First-principles data

When Sc8C2N3 [#12] is calculated with r²SCAN, the r²SCAN fraction of the positive part of CTE(300 K) compensated by modes with γi < 0 is 0.00 %, the r2SCAN full-QHA average linear CTE at 300 K is 8.2 10⁻⁶/K and the r2SCAN mismatch in average coefficient of linear thermal expansion at 300 K against a target of 21 × 10⁻⁶/K is 13.0 10⁻⁶/K.
We ran HSE on Ag2InGaSe4 [I-4] and found that its theoretical E_gap is 1.19 eV. In the lab, AgGa0.5In0.5Se2 (alloy, I-42d) shows a band gap of 1.4 eV (optical transmission edge).
We ran HSE on MoSb14O24 [#1] and found that its formation enthalpy is -1.30 eV atom⁻¹.
We ran r²SCAN on LaPt2B [#180] and found that its r2SCAN plasma frequency is 2.72 eV, its line resistivity at 8 nm linewidth and 300 K (square cross-section, r2SCAN) is 55.9 micro-ohm cm, its r2SCAN electron-phonon resistivity at 77 K in the Ziman approximation is 9.66 micro-ohm cm, its Drude relaxation time at 300 K is 13.6 fs, its phonon-limited temperature coefficient of resistivity α (r2SCAN, 300 K) is 0.364 % per K and its ratio of the largest to the smallest principal resistivity calculated with r2SCAN is 1.66.
We ran r²SCAN on Sn2Te5 [#12] and found that its high-frequency dielectric constant ε∞ (r2SCAN) is 18.09.
When chalcopyrite copper aluminum ditelluride is calculated with Boltzmann equation in r2SCAN+rVV10, the r2SCAN BTE coherent share of κ_lat at 300 K is 1.00 %, the lattice thermal conductivity anisotropy ratio κ_max/κ_min at 300 K (BTE, r2SCAN) is 1.03, the lattice thermal conductivity along the least conductive direction at 300 K (BTE, r2SCAN) is 10.71 W/(m·K), the mean fractional phonon linewidth at T = 300 K from r²SCAN Boltzmann transport calculations is 0.90 % and the directionally averaged lattice thermal conductivity κL at 300 K from the r2SCAN phonon BTE is 10.94 W/(m·K). In the lab, it shows a thermal conductivity of 0.0325 W/(cm K) (chalcopyrite).
We ran r2SCAN+U on chromium tantalate [#109] and found that its mass density is 7.54 g/cm³ and its E_compound − E_competing phases is -21 meV atom⁻¹.
We ran DD-r2SCANH with spin-orbit coupling on Tl2Ti2O7 [#12] and found that its theoretical E_gap is 3.76 eV.
When CoPd2 [I41/amd] is calculated with r²SCAN, the net spin moment is 0.94 μ_B/atom.
We ran HSE on magnesium indium sulfide [#227] and found that its electron complexity factor (HSE06) is 2.3, its smallest principal electron effective mass (HSE06) is 0.40 m0, its maximum eigenvalue of the electron effective mass tensor at the HSE06 level is 0.40 m0, its smallest HSE06 direct gap between the first and second conduction bands near the band edge is 0.01 eV, its assured n-type complexity factor calculated with the HSE06 hybrid functional is 2.3 and its assured conduction-band density of states effective mass at the HSE06 level is 0.69 m0.
We ran r2SCAN+rVV10 on the (110) surface of InGaBi2 [I-42d] and found that its work function φ is 4.18 eV.
We ran HSE on Sr3Ga2N4 [#52] and found that its theoretical minimum direct energy gap is 2.76 eV.
We ran fully quasi-harmonic phonons in HSE06 (with r2SCAN's k-mesh correction) on Lu2WO6 [#13] and found that its full-QHA orientation-averaged linear expansion coefficient αL at 300 K with the HSE06 hybrid functional is 8.1 10⁻⁶/K.
We ran Boltzmann equation in r2SCAN on Lu3Au3Sb4 [I-43d] and found that its mean fractional phonon linewidth at T = 300 K from r²SCAN Boltzmann transport calculations is 1.93 %.
We ran r²SCAN on Cu2GeSe2S [#44] and found that its formation enthalpy is -0.31 eV atom⁻¹.
We ran r²SCAN on Y4ThN5 [C2/m] and found that its mass density is 7.16 g/cm³, its E_compound − E_competing phases is 7 meV atom⁻¹, its E_coh is 6.55 eV atom⁻¹ and its electronic density of states at the Fermi level N(EF) is 0.16 per eV per atom.